First-principles data

Within evGW0@r2SCAN, O8 S1 Se1 Te2 (Cm) (+1% strain applied along the [010] axis) is found to have a calculated E_gap of 4.6 eV.
Within DFT (PBEsol), the niobium chromium aluminum carbide NbCr₃Al₂C₂ (P3m1) (-1% biaxial strain parallel to (0001)) is found to have a calculated E_gap of 0.0 eV.
ordered Zr₀.₅Ti₁.₅B (Cm) was studied in HISS, where its calculated E_gap equals 0.0 eV.
Na4 O5 Te1 (I4) (-0.5% biaxial strain parallel to (110)) was studied in HSE06 hybrid DFT, where its calculated E_gap equals 3.6 eV.
Sb2 Sn1 Te4 (R3̄m) (+0.75% strain applied along the [11̄00] axis) was studied in OFR2, where its calculated E_gap equals 0.3 eV.
the lanthanum copper arsenide LaCu₆As₂ (P4/mmm) was studied in HSE06 hybrid DFT, where its calculated E_gap equals 0.0 eV.
Within r2SCAN meta-GGA, the sodium lutetium niobium oxide NaLu₂NbO₆ (R3) (75% unlike-species pairs, R3 ordering) is found to have a calculated E_gap of 4.3 eV.
Within WC, spinel magnesium orthogermanate (at p = 2.5 GPa) is found to have a calculated E_gap of 3.5 eV. In experiments on Mg2GeO4 (spinel, Fd-3m), the optical gap is 5.1 eV (film, spectroscopic ellipsometry).
C4O2Se4 (P21/c) (at 1.5 GPa) was studied in HSE06+D3, where its calculated E_gap equals 3.4 eV.
cadmium metasilicate (CdSiO₃) (R3̄c) was studied in r2SCAN meta-GGA, where its calculated E_gap equals 3.3 eV. Experiment gives CdSiO3 (P21/c) a band gap of 5.1 eV (powder, 10 K, synchrotron UV-VUV luminescence excitation edge).
intermetallic MnCo₆ (C2/m) was studied in HSE06 hybrid DFT, where its calculated E_gap equals 0.0 eV.
Within HSE06 hybrid DFT, ordered Hg₀.₇₅Cd₀.₂₅S₀.₅Se₀.₅ (Cmm2) is found to have a calculated E_gap of 0.5 eV.
SO2 (Aea2) (at 1 GPa) was studied in DFT-LDA, where its calculated E_gap equals 1.6 eV.
silver hydrogen difluoride (AgHF₂) (P6₃/mmc) (+1.6% biaxial strain parallel to (0001)) was studied in HISS, where its calculated E_gap equals 4.7 eV.
Within TM, MgIn2S3 (P-3m1) (on the lattice of MgY2S3) is found to have a calculated E_gap of 0.0 eV.
Within r2SCAN+rVV10, GeSe3 (P21/m) (+1.6% biaxial strain in the (001) plane) (remark: doubtful: the gap is so narrow that the bands may be crossed or inverted) is found to have a calculated E_gap of 0.1 eV. In experiments on GeSe3 (amorphous), the optical gap is 2.12 eV (film, evaporated, annealed at 250 C, Tauc plot).
Within HSE06 hybrid DFT, NbVRh6 (P-6m2) is found to have a calculated E_gap of 0.0 eV.
Heusler DyPd₂Pb was studied in HISS, where its calculated E_gap equals 0.0 eV.
B2 CoGa (Pm3̄m) (at p = 10 GPa) was studied in r2SCAN meta-GGA, where its calculated E_gap equals 0.0 eV.
Within HISS, C1 Cl2 La2 (P3̄m1) is found to have a calculated E_gap of 1.4 eV.
Ge2 Pt3 Si1 Ti3 (Imm2) (+0.8% biaxial strain parallel to (001)) was studied in DFT (PBEsol), where its calculated E_gap equals 0.8 eV.
Within vdW-DF-C09, the zinc niobium fluoride ZnNbF₆ (Fm3̄m) (-1.5% biaxial strain parallel to (001)) is found to have a calculated E_gap of 0.0 eV.
the silver cadmium aluminum selenide AgCd₂AlSe₄ (Cm) was studied in DFT (PBEsol), where its calculated E_gap equals 0.2 eV.
CdS (P3m1) (on the lattice of HgS) was studied in GW (G₀W₀@r2SCAN), where its calculated E_gap equals 2.1 eV. As measured, unstrained CdS (wurtzite, zincblende) has a band gap of 2.42 eV (300 K, direct).
Within HSE06 hybrid DFT, the lead magnesium selenide Pb₅MgSe₆ (C2/m) is found to have a calculated E_gap of 1.3 eV.
okayamalite (Ca₂B₂SiO₇) (+1% strain applied along the [100] axis) was studied in HSE06 hybrid DFT, where its calculated E_gap equals 7.6 eV.
Within HSE06 hybrid DFT, the titanium rhodium zinc germanide TiRh₄Zn₂Ge (P4/mmm) (-2% biaxial strain parallel to (001)) is found to have a calculated E_gap of 0.0 eV.
Br1 I2 Na3 (Imm2) (keeping the Ag₃BrI₂ lattice) was studied in DFT (PBEsol), where its calculated E_gap equals 3.9 eV.
intermetallic HfNiGa (P6̄2m) (+1.5% biaxial strain parallel to (0001)) was studied in r2SCAN meta-GGA, where its calculated E_gap equals 0.0 eV.
Cd1 S1 Si1 (P3m1) was studied in vdW-DF-cx, where its calculated E_gap equals 0.4 eV.
Within r2SCAN50, Hf1 O5 Se1 Zr1 (Pm) (-0.5% strain applied along the [010] axis) is found to have a calculated E_gap of 4.5 eV.
Within DFT (PBEsol), the yttrium titanium aluminum oxide Y₃TiAl₂O₉ (P3̄m1) (keeping the La₃TiAl₂O₉ lattice) is found to have a calculated E_gap of 0.0 eV.